formula & space group & measured & theory & result \\
\hline
Pd$_{2}$Pt$_{3}$Ti$_{3}$ & Immm & - & DFT (r2SCAN) & Im ε$_{inter}$ at ħω = 3 eV 22; Im ε$_{inter}$ at ħω = 5 eV 10 \\
CsF$_{6}$O$_{6}$Sc$_{3}$Se$_{2}$ & P$\bar{3}$m1 & - & hybrid DFT (HSE06) & calculated energy band gap 6.05 eV \\
AlMn$_{3}$Rh$_{4}$ & Pmmm & - & DFT (r2SCAN) & heat of formation -0.64 eV atom⁻¹ \\
As2S5 & C2/c & As2S5 (amorphous): optical gap = 2.2 eV (optical absorption edge) & r²SCAN with spin–orbit coupling & r2SCAN+SOC band gap 1.57 eV \\
HoKS$_{2}$ & R$\bar{3}$m & volume = 25.39 Å³/atom (303 K, diffraction) & r²SCAN+rVV10 & volume per atom 25.1 Å^3/atom \\
Br$_{5}$CuFeK & P1 & - & r²SCAN+U+rVV10 & maximum spin moment within an atomic sphere 3.63 μB; total energy of the lowest non-AM ordering minus that of the lowest AM ordering -12 meV per magnetic atom \\
InSe$_{6}$Ti$_{3}$ & R$\bar{3}$ & - & r²SCAN+rVV10 & electronic density of states at the Fermi level N(E$_{F}$) 0.42 per eV per atom \\
Be$_{3}$Mn$_{4}$O$_{12}$SSi$_{3}$ & P$\bar{4}$3n & - & r²SCAN+U & heat of formation -2.69 eV atom⁻¹ \\
BaMgSrZn & F$\bar{4}$3m & - & DFT (r2SCAN) & Im ε$_{inter}$ at ħω = 0.5 eV 65; Im ε$_{inter}$ at ħω = 0.75 eV 39; Im ε$_{inter}$ at ħω = 1 eV 18; Im ε$_{inter}$ at ħω = 1.25 eV 13; Im ε$_{inter}$ at ħω = 1.5 eV 12; Im ε$_{inter}$ at ħω = 2 eV 12 \\
Br$_{6}$ISV$_{3}$ & Cm & - & r²SCAN+U+rVV10 & nearest-neighbour V–S distance 2.34 Å; nearest-neighbour V–Br distance 2.52 Å; nearest-neighbour V–I distance 2.82 Å \\
InS & C2/m & - & r²SCAN+rVV10 & bulk modulus B$_{0}$ 36 GPa \\
CHf$_{2}$Sc$_{2}$Sn$_{2}$ & I4/mmm & - & DFT (r2SCAN) & average interband contribution to Im(ε) in the 800–2500 nm range 18 \\
Fe$_{2}$Mn$_{3}$O$_{24}$P$_{6}$V & P1 & - & r²SCAN+U & average electron effective mass 1.40 m_0 \\
Fe$_{6}$NPd$_{12}$ & R$\bar{3}$m & - & DFT (r2SCAN) & magnetic moment on the iron atom 3.23 μB; magnetic moment on the nitrogen atom 0.17 μB \\
Ce$_{2}$N$_{6}$NbRe & P2$_{1}$/c & - & DFT (r2SCAN) & resistivity × MFP, worst axis 23.1 ×10⁻¹⁶ Ω m² \\
P$_{4}$S$_{10}$ & P$\bar{1}$ & - & r²SCAN+rVV10 & Pugh's ratio B/G 1.78; longitudinal wave velocity 2.93 km/s; v$_{t}$ 1.66 km/s; average speed of sound 1.85 km/s; Debye temperature θ$_{D}$ 188 K; minimum lattice thermal conductivity 0.41 W/mK \\